Calculated properties

fluorite-type CoSi$_{2}$ by LDA (remark: doubtful: it includes the strain energy of another functional's geometry) => formation enthalpy -0.60 eV atom⁻¹ [lab value: formation enthalpy -98.7 kJ/mol, or -0.341 eV/atom (powder, 298 K, Knudsen effusion mass spectrometry)]
NbMo (Cmmm), (100) surface, 6.5 Å film by PBE => γ$_{surf}$ 3.15 J/m²
romarchite (SnO), substitutional In impurity at the Sn site, 1 in 16 by PET-OMat-S (machine-learned potential) (remark: doubtful: it includes the strain energy of another functional's geometry) => ΔE$_{sub}$ 0.62 eV
Mg$_{2}$CdZnO$_{4}$ (P3m1), (11-20) surface plane, 8.4 Å film by PBE => average nearest-neighbor distance 1.977 Å, separation of the film's two opposite outermost atomic planes 7.384 Å, shortest interatomic distance 1.874 Å